Calculated properties

compound, symmetry, method, ΔE_f [eV/atom], measured
PbSnI4, Pmc21, rev-vdW-DF2, -0.58, -
Sn2OF2, Amm2, r²SCAN+rVV10, -1.92, -
K2PdCl4, P4/mmm, HSE06, -1.55, formation enthalpy -1.6 eV/atom
Ta5Ge3, I4/mcm, r2SCAN, -0.42, -
LuPtSi, I41md, r2SCAN, -1.20, -
CaSO4·2H2O, C2/c, r2SCAN, -1.72, formation enthalpy -2023 kJ/mol for CaH4SO6 (at 298 K)
ZrFeAl5, P4/mmm, r2SCAN, -0.39, -
RbBiF4, R-3m, r2SCAN, -2.74, -